First-principles data

Formula & Symmetry & System & Functional & Cell volume per atom [Å^3/atom] & measured \\
\hline
Cu2AlGaO4 & Imm2 & +0.5% biaxial strain in the (001) plane & PBEsol & 10.5 & - \\
alpha-SnCN2H5I3 & Amm2 & -1.5% uniaxial strain along [010] & LDA & 19.4 & unstrained SnCN2H5I3 (Amm2): volume 21.13 Å³/atom (340 K, diffraction) \\